Computed values

According to LDA, MgCdNF (space group P3m1) (at 1.5 GPa) (remark: doubtful; without LO-TO splitting) has a maximum zone-center phonon frequency (no LO-TO splitting) of 575 1/cm.
According to GGA-PBEsol, monoclinic SnSi₃O₈ (space group #12) ((010)-plane biaxial strain: +2%, cell clamped out of plane) (remark: without LO-TO splitting) has a maximum zone-center phonon frequency (no LO-TO splitting) of 822 1/cm.
At the PBE+D3(BJ) level, hexagonal Ga₂SeS (space group #187) ((0001)-plane biaxial strain: -0.5%) (remark: without LO-TO splitting) shows a maximum zone-center phonon frequency (no LO-TO splitting) of 344 1/cm. Experimentally, unstrained GaSe0.5S0.5 (alloy, layered hexagonal, P63/mmc) has a highest zone-centre phonon of 340 cm⁻¹ (Raman spectroscopy).
According to GGA-PBE, Ga2AlPAs2 (space group Imm2) (remark: without LO-TO splitting) has a maximum zone-center phonon frequency (no LO-TO splitting) of 403 1/cm.
At the MACE-MPA-0 (machine-learned potential) level, hexagonal Y₄P₂O₃ (space group #187) (remark: without LO-TO splitting) shows a maximum zone-center phonon frequency (no LO-TO splitting) of 533 1/cm.
At the r²SCAN level, B1 germanium carbide ((001)-plane biaxial strain: -1.5%) (remark: without LO-TO splitting) shows a maximum zone-center phonon frequency (no LO-TO splitting) of 255 1/cm.
According to GGA-PBEsol, vacancy-ordered double perovskite cesium hexaiodohafnate (remark: without LO-TO splitting) has a maximum zone-center phonon frequency (no LO-TO splitting) of 151 1/cm.
According to PET-OMAD-S (machine-learned potential), a sheet of SbInSe2Te (+1% biaxial strain in its plane) (remark: without LO-TO splitting) has a maximum zone-center phonon frequency (no LO-TO splitting) of 188 1/cm.
According to GGA-PBE, a sheet of TaSe₂ (tantalum(IV) selenide) (constrained to the TaS₂ lattice) (remark: without LO-TO splitting) has a maximum zone-center phonon frequency (no LO-TO splitting) of 271 1/cm.
According to GGA-PBEsol, 4H-carborundum (P63mc configuration 1 prior to optimization) (remark: without LO-TO splitting) has a maximum zone-center phonon frequency (no LO-TO splitting) of 910 1/cm. Measurements on SiC (3-layer polytype, F-43m) find a highest zone-centre phonon of 795 cm⁻¹ (Raman).
According to LAK, Cd2SeTe (space group P3m1) (remark: without LO-TO splitting) has a maximum zone-center phonon frequency (no LO-TO splitting) of 176 1/cm.
At the PET-OMat-S (machine-learned potential) level, hexagonal Cr₂Nb₃N₅ (space group #187) (remark: without LO-TO splitting) shows a maximum zone-center phonon frequency (no LO-TO splitting) of 657 1/cm.
According to rigid-ion Morse (force field), cubic Cu₂O (red copper oxide) (space group #224) ((110)-plane biaxial strain: +0.8%) (remark: without LO-TO splitting) has a maximum zone-center phonon frequency (no LO-TO splitting) of 702 1/cm. Experiment gives unstrained Cu2O (Pn-3m) a highest zone-centre phonon of 79 meV (Γ4- (Γ15-) mode).
According to PET-OMAD-S (machine-learned potential), trigonal Cd₃SeTe₂ (space group #164) (remark: without LO-TO splitting) has a maximum zone-center phonon frequency (no LO-TO splitting) of 132 1/cm.
According to EAM (force field), orthorhombic Fe₂CoPd₂Ni (space group #38) (remark: without LO-TO splitting) has a maximum zone-center phonon frequency (no LO-TO splitting) of 259 1/cm.
At the rSCAN level, tetragonal In₂PAs (space group #115) (remark: without LO-TO splitting) shows a maximum zone-center phonon frequency (no LO-TO splitting) of 294 1/cm.
At the Tersoff (force field) level, wurtzite SiGe (space group #186) ((0001)-plane biaxial strain: -1.6%) (remark: without LO-TO splitting) shows a maximum zone-center phonon frequency (no LO-TO splitting) of 464 1/cm. In the lab, Si0.5Ge0.5 (diamond-type random alloy, Fd-3m) shows a highest zone-centre phonon of 490 cm⁻¹ (film, 300 K, Raman scattering).
At the PET-OMat-S (machine-learned potential) level, Ge5S2Se3 (space group R-3m) (remark: without LO-TO splitting) shows a maximum zone-center phonon frequency (no LO-TO splitting) of 233 1/cm.
According to LDA, CsCl-type YZn ((111)-plane biaxial strain: +2%) (remark: without LO-TO splitting) has a maximum zone-center phonon frequency (no LO-TO splitting) of 159 1/cm.
According to GGA-PBE, a sheet of ZrSnSe₄ (strained +3% along both in-plane axes) (remark: without LO-TO splitting) has a maximum zone-center phonon frequency (no LO-TO splitting) of 214 1/cm.
At the PET-OMAD-S (machine-learned potential) level, trigonal InAlPSb (space group #156) ((112̄0)-plane biaxial strain: +2.25%, cell clamped out of plane) (remark: without LO-TO splitting) shows a maximum zone-center phonon frequency (no LO-TO splitting) of 374 1/cm.
At the MEAM (force field) level, L10 FePt (space group P4/mmm) (+1.5% biaxial strain in the (001) plane, other dimensions held) (remark: without LO-TO splitting) shows a maximum zone-center phonon frequency (no LO-TO splitting) of 207 1/cm.
According to GGA-PBEsol, rhombohedral NaScF₄ (sodium tetrafluoroscandate) (space group #166) (remark: without LO-TO splitting) has a maximum zone-center phonon frequency (no LO-TO splitting) of 479 1/cm.
According to r2SCAN+rVV10, cubic RuSi₂ (space group #225) (remark: without LO-TO splitting) has a maximum zone-center phonon frequency (no LO-TO splitting) of 272 1/cm.
According to MACE-MPA-0 (machine-learned potential), cubic PtAl₂ (platinum dialuminide) (space group #225) (constrained to the PtIn₂ lattice) (remark: without LO-TO splitting) has a maximum zone-center phonon frequency (no LO-TO splitting) of 165 1/cm.
At the GGA-PBE level, cubic KNaGeF₆ (space group #216) ((001)-plane biaxial strain: -1.5%) (remark: without LO-TO splitting) shows a maximum zone-center phonon frequency (no LO-TO splitting) of 612 1/cm.
At the PET-OMat-S (machine-learned potential) level, rhombohedral BiPCr₂O₆ (space group #146) (remark: not the ground state; without LO-TO splitting) shows a maximum zone-center phonon frequency (no LO-TO splitting) of 796 1/cm.
According to SevenNet-l3i5 (machine-learned potential), monoclinic In₂Ga₃As₅ (space group #5) (remark: without LO-TO splitting) has a maximum zone-center phonon frequency (no LO-TO splitting) of 220 1/cm. In experiments on In0.4Ga0.6As (alloy, F-43m), the highest zone-centre phonon is 260 cm⁻¹ (far-infrared reflectivity).
According to PBEsol+D3(BJ)-ATM, cubic perovskite yttrium monoaluminate (space group #221) (remark: without LO-TO splitting) has a maximum zone-center phonon frequency (no LO-TO splitting) of 812 1/cm.
According to GGA-PBEsol, trigonal AlBP₂ (space group #156) (remark: without LO-TO splitting) has a maximum zone-center phonon frequency (no LO-TO splitting) of 694 1/cm.
According to PET-OMAD-S (machine-learned potential), KCu4In6 (space group P-6m2) (remark: without LO-TO splitting) has a maximum zone-center phonon frequency (no LO-TO splitting) of 174 1/cm.
According to PET-MAD-S 1.6 (machine-learned potential), tetragonal GeSb₂Se₄ (space group #119) (remark: without LO-TO splitting) has a maximum zone-center phonon frequency (no LO-TO splitting) of 138 1/cm.